Formula & Space group & measured & Functional & Remark & Result \\
\hline
face-centered cubic Co & - & saturation magnetisation = 1.759 T (γ); Co (cubic close-packed (fcc), nanocrystalline, Fm-3m): ordered moment = 1.8 μB (film, 21.6 nm, for Co, 300 K, SQUID magnetometry) & DFT (r2SCAN) & - & largest atomic moment 1.95 μB; magnetisation 1.98 T; size of the spin polarisation at Fermi level 59 %; lead of parallel spins over the best other order 267 meV per magnetic atom \\
orthorhombic perovskite CaIrO3 & - & CaIrO3 (Cmcm): saturation moment per atom = 0.008 μB (polycrystal, 5 K, SQUID magnetometry) & DFT (r2SCAN) & - & largest atomic moment 0.46 μB; magnetisation 0.20 T; size of the spin polarisation at Fermi level 82 %; lead of parallel spins over the best other order 15 meV per magnetic atom \\
Ba24PaZr2TcO32 & No. 123 & - & DFT (r2SCAN) & the magnetic order is undecided & largest atomic moment 2.25 μB; magnetisation 0.04 T; lead of parallel spins over the best other order 0.0 meV per magnetic atom \\
Cu5GaRuV6O23 & No. 4 & - & r2SCAN+U+rVV10 & - & largest atomic moment 1.62 μB; magnetisation 0.23 T \\
Ti6Ta2Co17Al7 & No. 225 & - & DFT (r2SCAN) & - & largest atomic moment 1.89 μB; magnetisation 0.35 T \\
Ca2Fe2N3 & C2/m & - & DFT (r2SCAN) & - & largest atomic moment 2.84 μB; magnetisation 0.00 T; lead of parallel spins over the best other order -519 meV per magnetic atom \\
Sr4V3O10 & No. 139 & - & DFT (r2SCAN) & the magnetic order is undecided & largest atomic moment 0.86 μB; size of the spin polarisation at Fermi level 98 % \\
MnFe3As8 & No. 10 & - & DFT (r2SCAN) & - & largest atomic moment 3.04 μB; magnetisation 0.00 T; size of the spin polarisation at Fermi level 0.00 %; lead of parallel spins over the best other order -40 meV per magnetic atom \\
Ca3RuO6 & No. 148 & - & DFT (r2SCAN) & - & largest atomic moment 1.17 μB; magnetisation 0.17 T; size of the spin polarisation at Fermi level 100 %; lead of parallel spins over the best other order 17 meV per magnetic atom \\
Cs2Yb6Au2SnSb3 & No. 99 & - & r2SCAN+rVV10 & the magnetic order is undecided & largest atomic moment 0.14 μB; magnetisation 0.01 T; size of the spin polarisation at Fermi level 56 % \\
Sr2CrWO6 & No. 87 & - & DFT (r2SCAN) & - & largest atomic moment 2.15 μB; magnetisation 0.19 T; size of the spin polarisation at Fermi level 100 %; lead of parallel spins over the best other order 207 meV per magnetic atom \\
CuNb2F14 & No. 5 & - & r2SCAN+rVV10 & the magnetic order is undecided & largest atomic moment 0.59 μB; magnetisation 0.05 T; lead of parallel spins over the best other order 0.0 meV per magnetic atom \\
Pb3Mn2V3O12F & P63/m & - & DFT (r2SCAN) & - & largest atomic moment 4.28 μB; magnetisation 0.00 T; lead of parallel spins over the best other order -1 meV per magnetic atom \\
Ti6NiCd2 & No. 139 & - & DFT (r2SCAN) & the magnetic order is undecided & largest atomic moment 0.22 μB; magnetisation 0.00 T; size of the spin polarisation at Fermi level 0.00 %; lead of parallel spins over the best other order -1.6 meV per magnetic atom \\
Sr9B8O2N12S5 & No. 5 & - & r2SCAN+rVV10 & - & largest atomic moment 0.28 μB; magnetisation 0.00 T; lead of parallel spins over the best other order -67 meV per magnetic atom \\
Ge3Ru2O10 & No. 65 & - & DFT (r2SCAN) & - & largest atomic moment 0.89 μB; magnetisation 0.00 T; size of the spin polarisation at Fermi level 5 % \\
FeSi-type CrGe & - & - & DFT (PBEsol) & - & largest atomic moment 0.70 μB; magnetisation 0.33 T; size of the spin polarisation at Fermi level 28 %; lead of parallel spins over the best other order 5 meV per magnetic atom \\
Ni2SnSe3 & No. 4 & - & DFT (r2SCAN) & - & largest atomic moment 0.91 μB; magnetisation 0.00 T; size of the spin polarisation at Fermi level 0.00 % \\
LiMnPt2 & I4/mmm & - & DFT (r2SCAN) & - & largest atomic moment 4.01 μB; magnetisation 0.00 T; size of the spin polarisation at Fermi level 0.00 %; lead of parallel spins over the best other order -128 meV per magnetic atom \\
Mn2CoAs3 & No. 164 & - & DFT (r2SCAN) & - & largest atomic moment 3.76 μB; magnetisation 0.96 T; size of the spin polarisation at Fermi level 36 %; lead of parallel spins over the best other order 35 meV per magnetic atom \\
Cs3Pt2 & No. 148 & - & r2SCAN+rVV10 & - & largest atomic moment 0.22 μB; magnetisation 0.00 T; lead of parallel spins over the best other order -2 meV per magnetic atom \\
Ca3Fe12Ti16GeO48 & No. 8 & - & r2SCAN+U & the magnetic order is undecided & largest atomic moment 3.44 μB; magnetisation 0.67 T; lead of parallel spins over the best other order 0.0 meV per magnetic atom \\
Y8BiMn7O24 & No. 2 & - & r2SCAN+U & - & largest atomic moment 3.41 μB; magnetisation 0.69 T; lead of parallel spins over the best other order 6 meV per magnetic atom \\
VB2O4 & No. 15 & - & r2SCAN+U & - & largest atomic moment 2.18 μB; magnetisation 0.00 T; lead of parallel spins over the best other order -231 meV per magnetic atom \\